Crystal & Symmetry & Case & expt. & Functional & Remark & Magnetic moment per atom [Bohr magnetons per atom] \\
\hline
Cs2NpI6 & Fm-3m, cubic & - & - & hybrid DFT (HSE06) & - & 0.33 \\
CoPt3 & C2/m, monoclinic & ↑↑ spin arrangement & Co0.25Pt0.75 (Pm-3m): saturation moment per atom 0.7 μB & DFT (r2SCAN) & - & 0.80 \\
Pb3NiN2O & P4/mmm, tetragonal & - & - & DFT (LDA) & - & 0.00 \\
Ca2NiN2 & I4/mmm, tetragonal & +2.4% [001]/[110] shear strain & - & AM05 & - & 0.00 \\
MgFePdPt & Pmmm, orthorhombic & - & - & TM & - & 0.88 \\
rock-salt PuSb & - & under biaxial strain of +2.25% in the (001) plane & unstrained PuSb (Fm-3m): saturation moment per atom 0.335 μB (magnetization along the easy [100] axis) & DFT (PBEsol) & - & 2.51 \\
MnNi2Pd2Cu3 & P4mm, tetragonal & - & - & WC & - & 0.49 \\
C14H16Cu2N8S4 & P-1, triclinic & at p = 1 GPa & - & r2SCAN+rVV10 & - & 0.05 \\
MnFe6Ge6 & Immm, orthorhombic & - & - & SOGGA & - & 1.12 \\
CeAg3Sb2 & P-3m1, trigonal & - & - & DFT (r2SCAN) & - & 0.17 \\
Ti5Te6Se2 & C2/m, monoclinic & - & - & DFT (PBEsol) & - & 0.07 \\
CaMnF6 & R-3 & - & - & r2SCAN+SOC & - & 0.37 \\
FeCu12In3 & P4/mmm, tetragonal & under uniaxial strain of +4.5% in the [100] direction & - & hybrid DFT (HSE06) & - & 0.19 \\
NiPt & Amm2, orthorhombic & - & NiPt (disordered, Fm-3m): saturation moment per atom 0.25 μB (disordered, vibrating sample magnetometer) & WC & - & 0.54 \\
NbV3Se6Te2 & P3m1, trigonal & - & - & rev-vdW-DF2 & - & 0.21 \\
NbCo2 & P63/mmc & +0.8% biaxial strain in the (0001) plane & - & DFT (r2SCAN) & - & 1.02 \\
CdNi5 & Cmmm, orthorhombic & - & - & DFT (PBEsol) & - & 0.33 \\
MnGeO4 & C2/m, monoclinic & - & - & hybrid DFT (HSE06) & - & 0.50 \\
EuAg2Si2 & I4/mmm & -1.6% biaxial strain in the (110) plane & - & PBEsol+SOC & - & 1.34 \\
DyCuOSe & P4/nmm, tetragonal & under biaxial strain of -1.5% in the (100) plane & - & DFT (r2SCAN) & - & 1.25 \\
beta-O & R-3m & - & - & r2SCAN+rVV10 & - & 1.00 \\
CaCrCoC2 & I-4m2, tetragonal & magnetic ordering: 120° spiral & - & rVV10 & - & 0.00 \\
HfCo5 & F-43m & - & - & optB86b-vdW & - & 1.07 \\
CoAg4Cu5 & P3m1, trigonal & - & - & SOGGA & - & 0.17 \\
Mn3FePd2 & P4/mmm, tetragonal & - & - & DFT (PBEsol) & - & 1.88 \\
SrFeCr2O8 & P-3m1, trigonal & under uniaxial strain of -1% in the [11-20] direction & - & HSE12s & - & 0.33 \\
FeNi2Ga & P4/mmm, tetragonal & - & FeNi2Ga (orthorhombic martensite): saturation moment per atom 0.792 μB (5 K) & DFT (r2SCAN) & - & 0.98 \\
HfCr3N2 & P4mm, tetragonal & - & - & DFT (r2SCAN) & doubtful & 0.44 \\
Cr4ZrSe8 & P-3m1, trigonal & ferromagnetic (10-10) planes stacked antiferromagnetically & - & hybrid DFT (HSE06) & - & 0.01 \\
TiMn2Fe5 & I4/mmm, tetragonal & at p = 10 GPa & - & MS-PBEl & doubtful & 0.55 \\
MgMnSi & P4/nmm, tetragonal & - & - & DFT (PBEsol) & - & 0.56 \\
Mn5FeCo4 & P4/mmm, tetragonal & - & - & SOGGA & - & 1.89 \\